formula & symmetry & functional & result & measured \\
\hline
CdScPS & R3m, rhombohedral & LDA & hole mass (harmonic mean over directions) 1.626 m_e & - \\
Hf3NbS8 (hafnium niobium sulfide) & R-3m, rhombohedral & r²SCAN+SOC & calculated band gap 0.00 eV & - \\
HfV2SSe5 & P3m1, trigonal & r²SCAN+D3(BJ) & volume 21.3 Å³/atom & - \\
CsCl-type TiCo & - & r²SCAN & elastic Debye temperature 508.1 K & Debye temperature 400 K (from elastic constants, quoted from Siethoff) \\